First-principles data

Q: What does r²SCAN+rVV10 give for Bi12GeO20 (space group I23)?
A: The static ε_r is 33.4.
Measurements on it find a static permittivity of 38 (298 K, clamped).

Q: What does DFT-r2SCAN give for cubic GaSb?
A: The static ε_r is 16.8.
Experimentally, it has a static permittivity of 15.7 (cubic).

Task: estimate the DFT-HSE06 result for BeAlSiO4(OH) (space group P21/c).
Answer: static ε_r 6.5
In the lab, it shows a static permittivity of 6.64 (a mean over directions, by parallel-plate capacitance, on a single crystal).

Q: What does revPBE give for BaFeF4 (space group Cmc21, #36)?
A: The static ε_r is 15.8.

Q: What does DFT-HSE06 give for 2H-MoSe2?
A: The static ε_r is 10.9.
When it is measured, the static permittivity is 20 (in the basal plane).

Q: What does DFT-HSE06 give for LiNb3O8 (space group P21/c)?
A: The static ε_r is 35.0.
Experimentally, it has a static permittivity of 34.

Q: What does DFT-PBEsol give for cristobalite-type BPO4?
A: The static ε_r is 4.9.

Task: estimate the BLYP result for thenardite (Na2SO4) (space group Fddd, #70).
Answer: static ε_r 6.3
As measured, it has a static permittivity of 7.9 (298 K).

Q: What does DFT-PBEsol give for YGG (Y3Ga5O12)?
A: The static ε_r is 13.3.
Measurements on it find a static permittivity of 12.6 (garnet).

Task: estimate the HSEsol result for thortveitite-type Mn2P2O7.
Answer: static ε_r 8.9
In experiments on it, the static permittivity is 7.34 (powder, microwave dielectric measurement).

Task: estimate the PBE+U result for alpha-Na2MoO4.
Answer: static ε_r 6.9
In experiments on it, the static permittivity is 4.1 (α, ceramic, at 13.394 GHz, sintered at 660 °C).

Q: What does r²SCAN+D4 give for scheelite-type SrMoO4 (space group I41/a, #88)?
A: The static ε_r is 9.2.
Experimentally, SrMoO4 (I41/a) has a static permittivity of 9.49 (ceramic, microwave frequency).

Q: What does r²SCAN+D4 give for Ba2TiGe2O8 (space group Cmm2, #35)?
A: The static ε_r is 19.9.

Q: What does DFT-PBE give for tetragonal KN3 (space group I4/mcm, #140)?
A: The static ε_r is 6.4.
When it is measured, the static permittivity is 6.9.

Task: estimate the BLYP result for cubic Mg2Ge.
Answer: static ε_r 27.4
Experimentally, it has a static permittivity of 21.7.

Q: What does HSE06+D3 give for rock-salt MgS?
A: The static ε_r is 12.8.
Experimentally, MgS (Fm-3m) has a static permittivity of 11 (rock salt).

Task: estimate the DFT-r2SCAN result for Sr(N3)2 (space group Fddd, #70).
Answer: static ε_r 6.2
When it is measured, the static permittivity is 8.3.

Q: What does PBE0 give for CaGa2O4 (space group Pna21)?
A: The static ε_r is 11.0.
Experiment gives CaGa2O4 (phase not stated) a static permittivity of 10.6 (ceramic, at microwave frequency, sintered at 1275 C).

Task: estimate the B3LYP result for BaTi4O9 (space group Pmmn).
Answer: static ε_r 51.4
Experiment gives BaTi4O9 (Pmmn) a static permittivity of 38 (ceramic, at 4.0 GHz).

Q: What does DFT-r2SCAN give for BaLa2ZnO5 (space group I4/mcm, #140)?
A: The static ε_r is 31.4.
In experiments on it, the static permittivity is 20.3 (ceramic, microwave frequency).

Q: What does PBE0 give for T′-Nd2CuO4 (space group I4/mmm)?
A: The static ε_r is 16.5.
When it is measured, the static permittivity is 19.3 (single crystal, in the basal plane, 300 K, infrared reflectance).

Q: What does DFT-PBEsol give for Ba2TbNbO6 (space group I4/m, #87)?
A: The static ε_r is 47.1.
As measured, Ba(Tb0.5Nb0.5)O3 (alloy) has a static permittivity of 39 (ceramic, microwave frequency).

Task: estimate the BLYP result for CoTiO3 (space group R-3, #148).
Answer: static ε_r 32.4
Experiment gives it a static permittivity of 19.5 (ceramic, at microwave frequency).

Q: What does RPBE give for LiMgVO4 (space group Cmcm)?
A: The static ε_r is 10.5.
Experimentally, it has a static permittivity of 9.1 (microwave dielectric measurement).